Simulation summary

At the DFT (r2SCAN) level, ordered Zr<sub>0.5</sub>Ti<sub>0.5</sub>O<sub>2</sub> (No. 47) (+2% uniaxial strain along [001]) (remark: doubtful) shows an effective mass of electrons of 1.16 m0.

At the DFT (PBE) level, ScAlN2 (P4/mmm) (+3% biaxial strain in the (100) plane, other dimensions held) shows a nearest-neighbor distance averaged over all atoms of 2.197 Å, a d<sub>min</sub>(Al–first shell) of 2.197 Å and a largest Al–ligand distance in the first coordination shell of 2.239 Å.

According to PET-OMat-S (machine-learned potential), TiSi<sub>4</sub>C<sub>5</sub> (No. 156) has a lowest ω<sub>opt</sub>(Γ) (< 0 if imaginary) of 96.05 cm⁻¹.

At the rev-vdW-DF2 level, intermetallic PtCu (No. 65) shows a density of states within about 0.2 eV of the Fermi energy of 0.431 states/eV per atom and an avg. Fermi velocity v<sub>F</sub> of 7.547 10⁵ m/s.

According to DFT (r2SCAN), a freestanding sheet of GeBiInTe<sub>4</sub> has a computed VBM–CBM gap of 0.59 eV.

At the PET-MAD-S 1.6 (machine-learned potential) level, platinum indium arsenide (Pt<sub>6</sub>InAs) (No. 123) shows a bulk modulus of 187 GPa.

According to PET-MAD-S 1.6 (machine-learned potential), Fe (iron) (No. 225) has a longitudinal acoustic velocity (polycrystalline average) of 6.878 km/s, an aggregate shear-wave velocity V<sub>S</sub> of 3.986 km/s and a Θ<sub>D</sub> (elastic) of 615.2 K. As measured, Fe (Im-3m) has a longitudinal speed of sound of 5.95 km/s (polycrystal, 295 K) and a transverse speed of sound of 3200 m/s. As measured, Fe (α, Im-3m) has a Debye temperature of 467 K (bulk).

At the PBE+U level, scandium manganese oxide (ScMn<sub>2</sub>O<sub>5</sub>) (No. 63) shows a largest atomic spin magnetic moment of 3.650 μ_B.

At the MACE-MPA-0 (machine-learned potential) level, CsPbBr<sub>3</sub> (cesium lead bromide) (No. 38) shows an atomic volume of 42.4 Å³ per atom. Experimentally, CsPbBr3 (Pnma) has a volume of 39.83 Å³/atom (diffraction).

According to SevenNet-l3i5 (machine-learned potential), Ta2TiCo9 (P-3m1) (+2.4% uniaxial strain along [0001]) has a strain energy E<sub>s</sub> of 5.009 meV atom⁻¹ and a σ (uniaxial, tension positive) of 5.458 GPa.

At the DFT (r2SCAN) level, ordered PtGe<sub>0.5</sub>Si<sub>0.5</sub> (No. 26) (-1.5% biaxial strain in the (001) plane) shows a computed VBM–CBM gap of 0.00 eV.

At the DFT (PBE) level, CsAu3PCl (P3m1) (remark: without LO-TO splitting) shows an ω<sub>max</sub>(Γ) of 362 cm⁻¹.

According to LAK, ordered ZnS<sub>0.6</sub>Se<sub>0.2</sub>Te<sub>0.2</sub> (No. 44) (-1% biaxial strain in the (001) plane) has an atomic volume of 22.6 Å³ per atom.

At the SevenNet-0 (machine-learned potential) level, NaHMn<sub>2</sub>O<sub>5</sub> (No. 8) (remark: not the ground state) shows an atomic volume of 11.6 Å³ per atom.

According to DFT-LDA, 2H-WSe2 (P63/mmc) (+3% uniaxial strain along [11-20]) has a lowest ω<sub>opt</sub>(Γ) (< 0 if imaginary) of 29.49 cm⁻¹.

At the DFT (r2SCAN) level, Cd3ZnTe4 (Cm) shows an atomic volume of 33.5 Å³ per atom.

At the DFT (r2SCAN) level, Y<sub>2</sub>O<sub>3</sub> (yttrium oxide) (No. 134) shows a formation energy from the elements of -3.44 eV atom⁻¹. Experiment gives Y2O3 (C) a formation enthalpy of -1905.3 kJ/mol (298 K).

According to DFT (PBEsol), ruthenium gold aluminum boride (Ru<sub>3</sub>AuAlB<sub>7</sub>) (No. 6) (-2% biaxial strain in the (001) plane) has an atomic volume of 10.0 Å³ per atom.

According to DFT (PBEsol), intermetallic W<sub>6</sub>CoCu (No. 200) has an atomic volume of 14.6 Å³ per atom.

According to DFT-LDA, tantalum vanadium nitride (Ta<sub>2</sub>VN<sub>3</sub>) (No. 174) (-0.75% biaxial strain in the (0001) plane) has an atomic volume of 10.2 Å³ per atom.

According to DFT (PBEsol), CsCl-type ScRu has a density of states within about 0.2 eV of the Fermi energy of 0.943 states/eV per atom and an avg. Fermi velocity v<sub>F</sub> of 5.135 10⁵ m/s.

At the DFT (PBE) level, rock-salt tantalum carbide (No. 225) shows a unit-cell parameter a of 4.478 Å, a theoretical density of 14.27 g/cc, a nearest-neighbor distance averaged over all atoms of 2.239 Å, a d<sub>min</sub>(C–first shell) of 2.239 Å and a largest C–ligand distance in the first coordination shell of 2.239 Å. Measurements on it find a = 4.452 Å and a density of 14.5 g/cm³ (cubic, 293 K).

According to DFT (PBE), Ba3ZrSn2O9 (P4/mmm) (+1.2% biaxial strain in the (001) plane) has a computed smallest direct gap of 1.439 eV.

At the DFT (r2SCAN) level, ordered Ga<sub>0.75</sub>Al<sub>0.25</sub>P<sub>0.25</sub>As<sub>0.75</sub> (No. 8) shows an atomic volume of 22.1 Å³ per atom.

At the DFT (PBE) level, platinum palladium silicide (PtPdSi<sub>2</sub>) (No. 26) shows a largest Si–ligand distance in the first coordination shell of 2.849 Å.

According to WC, alpha-GeTe (R3m) (-1.5% biaxial strain in the (0001) plane) (remark: without LO-TO splitting) has an ω<sub>max</sub>(Γ) of 126 cm⁻¹. Experimentally, unstrained GeTe (rhombohedral, R3m) has a highest zone-centre phonon of 140 cm⁻¹ (A1 mode, Raman).

At the SevenNet-l3i5 (machine-learned potential) level, CaBaZr2O6 (Amm2) shows an atomic volume of 14.9 Å³ per atom.

At the DFT (PBE) level, scandium bismuth aluminum oxide (ScBiAl<sub>2</sub>O<sub>6</sub>) (No. 146) (+0.8% uniaxial strain along [0001]) shows an atomic volume of 10.8 Å³ per atom.

According to DFT (PBEsol), In<sub>2</sub>GeHfO<sub>7</sub> (No. 8) has an atomic volume of 14.0 Å³ per atom.

At the DFT (PBE) level, ordered Mg<sub>0.5</sub>Cd<sub>0.25</sub>Zn<sub>0.25</sub>Se (No. 99) (remark: without LO-TO splitting) shows an ω<sub>max</sub>(Γ) of 232 cm⁻¹.

According to rigid-ion Morse (force field), barium zirconium tin oxide (Ba<sub>2</sub>ZrSnO<sub>6</sub>) (No. 123) (remark: without LO-TO splitting) has an ω<sub>max</sub>(Γ) of 847 cm⁻¹.

At the DFT (PBEsol) level, ordered Hf<sub>0.25</sub>Ti<sub>0.75</sub>O<sub>2</sub> (No. 65) (-0.5% biaxial strain in the (001) plane) shows an atomic volume of 10.8 Å³ per atom.